Calculated properties

At the DFT-PBE level, NaTl [Fd-3m] shows a mean atomic volume of 28.4 Å3/atom. Experiment gives NaTl (Fd-3m) a volume of 26.19 Å³/atom (diffraction).

At the DFT-PBE level, Ni2CuSn [Cmcm] shows a mean atomic volume of 13.4 Å3/atom. When Ni2CuSn (Fm-3m) is measured, the volume is 13.05 Å³/atom (diffraction).

According to PBE+D3(BJ), Sn2TeSSe2 [P2/m] has a mean atomic volume of 26.1 Å3/atom.

According to DFT-PBE, Ta3Mn3Sb2 [Pmm2] has a mean atomic volume of 16.7 Å3/atom.

According to DFT-PBE, HgZnSeS [R3m] has a mean atomic volume of 25.2 Å3/atom.

According to DFT-r2SCAN, pyrite-type palladium diselenide has a mean atomic volume of 20.2 Å3/atom. Experiment gives PdSe2 (Pbca) a volume of 21.20 Å³/atom (diffraction).

At the DFT (LDA) level, rhombohedral molybdenum disulphide shows a mean atomic volume of 16.8 Å3/atom. Experimentally, MoS2 (R3m) has a volume of 17.68 Å³/atom (diffraction).

At the MACE-MPA-0 (machine-learned potential) level, TaNb [Cmmm] shows a mean atomic volume of 18.3 Å3/atom.